Experimentally, HgSO4 (Pmn21) has a volume of 12.65 Å³/atom (diffraction). Within LAK, orthorhombic HgSO4 (mercury(II) sulfate) [Pmn21] is found to have an atomic volume of 13.1 Å³/atom. spinel cobalt(II) chromite was studied in r2SCAN+D4, where its spin moment per Co atom equals 2.38 Bohr magnetons and its spin moment per Cr atom equals 2.41 Bohr magnetons.